DFT results

Task: estimate the r²SCAN result for pyrite-type magnesium peroxide ((001) in-plane biaxial strain of -1%).
Answer: calculated lowest direct bandgap 4.845 eV
In the lab, MgO2 (Pa-3) shows an optical gap of 4.41 eV (nanostructure, UV-Vis absorption).